DFT results

ordered AgBS₀.₅Se₁.₅ (space group P1, No. 1) was studied in HSE06, where its calculated bandgap equals 2.6 eV.
The (110) surface of HfTa5Mo4 (space group P4/mmm) (6.8 Å film) was studied in HSE06, where its calculated bandgap equals 0.0 eV.
ordered Sn₂HgSeS₀.₅Te₁.₅ (space group Pm, No. 6) was studied in HSE06, where its calculated bandgap equals 0.9 eV.
the Co₃Ni(100) surface (space group Pmmn, No. 59) (film thickness 11.9 Å) was studied in HSE06, where its calculated bandgap equals 0.0 eV.
the LiCNS(010) surface (space group Pnma, No. 62) (film thickness 5.4 Å) was studied in PBEsol (remark: doubtful: the cells may differ in a second way, such as a distortion that only some of them made, so their differences needn't come from the stated change), where its calculated bandgap equals 3.7 eV.
Within HSE06, the (11-20) surface of BaHfAu2Ga2 (space group P-6m2) (8.9 Å film) is found to have a calculated bandgap of 0.0 eV.
CoAl₁₂ (space group Im3̄, No. 204) was studied in HSE06, where its calculated bandgap equals 0.0 eV.
Within HSEsol, Pd3Cu2Au3 (space group Amm2) is found to have a calculated bandgap of 0.0 eV.
A (110)-oriented film of ordered Rb₀.₂K₀.₈F (slab thickness ca. 11 Å, Miller indices {321} referred to the underlying cubic lattice) was studied in HSE06, where its calculated bandgap equals 5.9 eV.
A (110)-oriented film of NiAu₂Zn (thickness ~8 Å, Cu replacing the outermost Au atoms) was studied in PBEsol, where its calculated bandgap equals 0.0 eV.
Ba₂Ir₂S₃O (space group Pm, No. 6) was studied in HISS, where its calculated bandgap equals 0.0 eV.
Within HSE03, the ordered Mg₀.₂₅Cd₀.₇₅S₀.₅Se₀.₅(112̄0) surface (space group R3m, No. 160) (film thickness 10.5 Å) is found to have a calculated bandgap of 2.3 eV.
the Fe₂HfF₈(110) surface (space group I4̄2m, No. 121) (film thickness 10.4 Å) was studied in PBEsol+DMFT, where its calculated bandgap equals 4.1 eV.
HgHI (space group P1) was studied in HSEsol, where its calculated bandgap equals 2.3 eV.
Within PBEsol, Ti₂NbGe₆ (space group C222, No. 21) is found to have a calculated bandgap of 0.0 eV.
TiNb2Mo5 (space group I4/mmm) was studied in r2SCAN, where its calculated bandgap equals 0.0 eV.
Experimentally, In0.8Al0.2P (P63mc) has a band gap of 1.8 eV (nanostructure, 300 K, broad cathodoluminescence peak assigned to the shell). the ordered In₀.₈Al₀.₂P(100) surface (space group I4̄m2, No. 119) (film thickness 4.1 Å) was studied in HSEsol, where its calculated bandgap equals 2.4 eV.
Within HSE06, the Ca₂ScOsO₆(010) surface (space group P2₁/c, No. 14) (film thickness 5.6 Å) (remark: not the ground state) is found to have a calculated bandgap of 2.4 eV.
Hf₄FePt (space group P4/mcc, No. 124) was studied in HSE06, where its calculated bandgap equals 0.0 eV.
A (112̄0)-oriented film of AuBi₂As (with a thickness of about 10 Å, orientation given in the ordered crystal's own axes) was studied in HSE06, where its calculated bandgap equals 0.0 eV.
YAgSn (space group P63mc) was studied in HSE06, where its calculated bandgap equals 0.0 eV.
Sc₅MoN₆ (space group C2/m, No. 12) was studied in HSE12s, where its calculated bandgap equals 0.0 eV.
When CdGeP2 (I-42d) is measured, the band gap is 1.8 eV (chalcopyrite, 298 K). CdGeP₂ chalcopyrite was studied in WC, where its calculated bandgap equals 0.7 eV.
the SbGaS₂Te(010) surface (space group Cc, No. 9) (film thickness 13.9 Å) was studied in HSE06, where its calculated bandgap equals 1.6 eV.